When InAgSeTe (R3m, #160) is calculated with vdW-DF-cx, the electronic DOS in a window of about ±0.4 eV centered on the Fermi energy is 0.285 states/eV per atom. When a neutral silicon-on-nickel antisite defect (Si_Ni) in NiTaSi (Pnma, #62) (24-atom cell, from the pure elements) is calculated with r²SCAN-L (remark: doubtful: it includes the strain energy of another functional's geometry), the E_f is 1.47 eV. We ran DFT (PBEsol) on BiPr2O2 (I4/mmm, #139) and found that its a-axis length is 3.944 Å, its lattice parameter c is 13.23 Å, its density is 8.431 g/cm^3, its average distance from each atom to its closest neighbor is 2.536 Å and its minimum distance between any two atoms is 2.291 Å. Measurements on it find a = 4.014 Å (powder). When Al4Ni3Ru(1 1 0) (P4/mmm, #123) (10.4 Å film) is calculated with HSE06 hybrid DFT, the work function Φ is 4.86 eV. When IrCaB(1 0 0) (C2/m, #12) (10.5 Å film) is calculated with PET-OMAD-S (machine-learned potential), the surface energy per unit area is 1.94 J/m². We ran DFT (PBEsol) on a manganese atom occupying an iron lattice site (Mn_Fe) in Al6Fe (Cmcm, #63) (1 in 4) and found that its ΔE_sub is 0.12 eV. When Mn substituting for Ti (8-fold site) in Ti5Ge3O (P63/mcm) (1 in 20) is calculated with PBEsol+DMFT, the maximum long-time d-shell magnetic moment in the paramagnetic phase is 0.975 μB and the largest unscreened (instantaneous) d-shell local moment is 2.223 μB. We ran DD-r²SCANH+SOC on a neutral sulfur vacancy defect (v_S) (site 1 of 3) in PtTiS3Se (Cm, #8) (36-atom cell) and found that its computed largest energy gap near the Fermi level is 0.713 eV and its computed gap between the highest occupied and lowest unoccupied levels is 0.713 eV. We ran SevenNet-l3i5 (machine-learned potential) on Ag substituting for Mg (next to 1 Bi, 1 In and 10 Mg) in Mg14InBi (P-6m2) (1 in 42) and found that its ΔE_sub is -0.31 eV. We ran optB88-vdW on Ga2In2La3 (C2/m, #12) (remark: doubtful: it includes the strain energy of another functional's geometry) and found that its enthalpy of formation is -0.57 eV/atom. When In5N3As2(11-20) (R-3m, #166) (5.2 Å film) is calculated with HSE06 hybrid DFT (remark: doubtful: this k-mesh is coarse for a metal), the conduction band minimum below the vacuum level is 3.77 eV. When the (100) surface of Ni2AuIn2 (P4/mbm) (13.7 Å film) is calculated with MACE-MPA-0 (machine-learned potential), the surface energy per unit area is 1.18 J/m².